DFT results

rhombohedral MgCo₄S₆ (space group R3̄) was studied in PET-OMat-S (machine-learned potential), where its minimum optical phonon frequency ω_min at the Γ point (imaginary modes negative) equals 154.7 cm^-1. Within DFT-LDA, cubic GeSi₇ (space group P4̄3m) (-3.6% biaxial strain in the (001) plane) is found to have a minimum optical phonon frequency ω_min at the Γ point (imaginary modes negative) of 64.50 cm^-1. zinc-blende GaN (space group F4̄3m) (+1.5% uniaxial strain along [111]) was studied in DFT (PBEsol), where its minimum optical phonon frequency ω_min at the Γ point (imaginary modes negative) equals 518.8 cm^-1. orthorhombic CoRuGeSi (space group Pmn2₁) was studied in SevenNet-0 (machine-learned potential), where its minimum optical phonon frequency ω_min at the Γ point (imaginary modes negative) equals 78.15 cm^-1. Within PET-MAD-S 1.6 (machine-learned potential), InAlSbAs (space group R3m) is found to have a minimum optical phonon frequency ω_min at the Γ point (imaginary modes negative) of 49.92 cm^-1. scheelite-type ThGeO₄ (-0.75% biaxial strain in the (001) plane) was studied in r2SCAN meta-GGA, where its minimum optical phonon frequency ω_min at the Γ point (imaginary modes negative) equals 111.1 cm^-1, its relative permittivity ε_r (electronic contribution, averaged over directions) equals 4.104, its isotropically averaged refractive index n(λ → ∞) equals 2.026 and its birefringence (n_e − n_o) equals 0.006. In the lab, unstrained ThGeO4 (I41/amd) shows a refractive index of 1.954 (at 589 nm, along c, polarizing microscope). L12 TiPt3 (space group Pm-3m) (-2.4% biaxial strain in the (001) plane) was studied in AM05, where its minimum optical phonon frequency ω_min at the Γ point (imaginary modes negative) equals 101.6 cm^-1. Within DFT (PBE), hexagonal WN₂ (space group P6₃/mmc) is found to have a minimum optical phonon frequency ω_min at the Γ point (imaginary modes negative) of 121.7 cm^-1. Within PET-OMat-S (machine-learned potential), trigonal Al₂AsSb (space group P3m1) (-3% biaxial strain in the (0001) plane) is found to have a minimum optical phonon frequency ω_min at the Γ point (imaginary modes negative) of 33.38 cm^-1. Within MACE-MPA-0 (machine-learned potential), hexagonal Ge₃Sn₃N₈ (space group P6̄) is found to have a minimum optical phonon frequency ω_min at the Γ point (imaginary modes negative) of -82.70 cm^-1. Within DFT (PBEsol), hexagonal Ti₃C₂Ta (space group P6₃/mmc) is found to have a minimum optical phonon frequency ω_min at the Γ point (imaginary modes negative) of 19.68 cm^-1. hexagonal In₃V₃N₈ (space group P6̄) was studied in PET-OMat-S+D3(BJ) (machine-learned potential), where its minimum optical phonon frequency ω_min at the Γ point (imaginary modes negative) equals -151.6 cm^-1. cubic Ni₂RuGe (space group Fm3̄m) was studied in DFT (PBE), where its minimum optical phonon frequency ω_min at the Γ point (imaginary modes negative) equals 140.4 cm^-1. Within DFT-LDA, cubic In₄Se₃S (space group Pm3̄m) is found to have a minimum optical phonon frequency ω_min at the Γ point (imaginary modes negative) of 36.82 cm^-1. Within PET-OMat-S (machine-learned potential), cubic Ta₂ReRu (space group Fm3̄m) is found to have a minimum optical phonon frequency ω_min at the Γ point (imaginary modes negative) of 145.1 cm^-1. Within SevenNet-l3i5+D3(BJ) (machine-learned potential), Al5P4As (space group R3m) is found to have a minimum optical phonon frequency ω_min at the Γ point (imaginary modes negative) of 60.01 cm^-1. Within PET-MAD-S 1.6 (machine-learned potential), alpha-GeTe (space group R3m) (+2.4% uniaxial strain along [0001]) is found to have a minimum optical phonon frequency ω_min at the Γ point (imaginary modes negative) of 118.9 cm^-1. cubic K₂CuBiBr₆ (space group Fm3̄m) was studied in RPBE, where its minimum optical phonon frequency ω_min at the Γ point (imaginary modes negative) equals -38.89 cm^-1. AgIn (space group P4/mmm) was studied in PET-OMat-S (machine-learned potential), where its minimum optical phonon frequency ω_min at the Γ point (imaginary modes negative) equals 74.79 cm^-1. rhombohedral ZrSiC₂ (space group R3m) was studied in PET-OMat-S (machine-learned potential), where its minimum optical phonon frequency ω_min at the Γ point (imaginary modes negative) equals 137.8 cm^-1. Within MACE-MPA-0 (machine-learned potential), trigonal Mg₂CdZn₃S₆ (space group P3m1) is found to have a minimum optical phonon frequency ω_min at the Γ point (imaginary modes negative) of 32.16 cm^-1. Within SevenNet-0 (machine-learned potential), tetragonal HfZrN₂ (space group P4/mmm) (-2% uniaxial strain along [100]) is found to have a minimum optical phonon frequency ω_min at the Γ point (imaginary modes negative) of -68.33 cm^-1. norsethite BaMgC₂O₆ (space group R3̄m) was studied in DFT (PBE), where its minimum optical phonon frequency ω_min at the Γ point (imaginary modes negative) equals -91.11 cm^-1, its relative permittivity ε_r (electronic contribution, averaged over directions) equals 2.778, its isotropically averaged refractive index n(λ → ∞) equals 1.667 and its birefringence (n_e − n_o) equals -0.196. In the lab, it shows a refractive index of 1.519 (at 589 nm, along c, 298 K, immersion). Within PET-OMAD-S (machine-learned potential), C11b HfPd₂ (+1.6% biaxial strain in the (001) plane) is found to have a minimum optical phonon frequency ω_min at the Γ point (imaginary modes negative) of 123.4 cm^-1.